First-principles data

Formula	Symmetry	System	expt.	Method	Remark	Result
rhombohedral arsenic telluride	-	biaxially strained by -0.8% in the (0001) plane	unstrained As2Te3 (C2/m): volume = 28.45 Å³/atom (diffraction)	PET-OMAD-S+D3(BJ) (machine-learned potential)	-	V/N 25.3 A^3/atom
Ge2As2S5	P-3m1, #164	-	-	r2SCAN+rVV10	-	V/N 19.9 A^3/atom
ordered CdSe0.75Te0.25	R3m, #160	-	-	HSE06	-	calculated minimum direct energy gap 0.901 eV
RuAl2	I4/mmm	+2.25% uniaxial strain along [001]	-	HISS	-	V/N 13.6 A^3/atom
Ga2Al2In3P7 (gallium aluminum indium phosphide)	Imm2, #44	-	-	AM05	doubtful: it includes the strain energy of another functional's geometry	formation energy per atom -0.35 eV per atom
TiGe2C3	P6_3mc, #186	lattice fixed to that of TiSi2C3	-	HSE06	-	calculated Eg 1.63 eV
FrCsPb2F6 (francium cesium lead fluoride)	Fm-3m, #225	(111) biaxial strain, ε∥ = -2.4%, ε⊥ = 0	-	TASK	-	calculated Eg 4.49 eV
CuGa3As2Te2	P-4m2, #115	biaxially strained by +1% in the (110) plane	-	LDA	-	E_strained − E_unstrained 1.287 meV atom⁻¹; mean in-plane normal stress in the tension-positive convention 0.877 GPa
ordered Mg0.25Zn0.75S	P3m1, #156	-	-	r2SCAN	-	lowest optical-branch frequency at the BZ center (negative for an imaginary mode) 53.37 cm^-1
Hg2SiTe4	I-42m, #121	-	-	PET-MAD-S 1.6 (machine-learned potential)	without LO-TO splitting	highest optical phonon frequency at Γ 344 cm^-1
La-Ti-Ir-Ga compound LaTiIr2Ga	I-4m2, #119	-	-	r2SCAN	-	density of states within about 0.2 eV of the Fermi energy 0.763 states/eV per atom; Drude plasma energy ħω_p averaged over directions 3.629 eV; ab-plane unscreened plasma frequency 4.045 eV; c-axis unscreened plasma energy 2.604 eV; direction-averaged resistivity scaling figure of merit (ρ0λ) 14.68 10⁻¹⁶ Ω m²; ab-plane ρ × λ 11.90 10⁻¹⁶ Ω m²
Ga3P2As	Pmn2_1, #31	-	-	HSE06	-	calculated Eg 2.01 eV
YLi5F8	I-4m2	-	-	HSE06	-	formation energy per atom -3.37 eV per atom
Ir-Cu compound Ir4Cu3	R3, #146	-	-	SCAN+rVV10	doubtful: the cell isn't fully relaxed	V/N 12.7 A^3/atom
Zr-Co-Fe-Ni compound Zr2Co2FeNi	C2/m, #12	lattice fixed to that of Zr2Co2NiPd	-	MGGAC	-	density of states within about 0.2 eV of the Fermi energy 0.866 states/eV per atom; DOS spin polarization near EF -12.48 %; max. atomic spin moment ms 2.721 Bohr magnetons
Ti-Ag-In compound TiAg2In	P4mm, #99	-	-	HSE06	-	density of states within about 0.2 eV of the Fermi energy 0.459 states/eV per atom; mean carrier speed at the Fermi energy 5.193 10⁵ m/s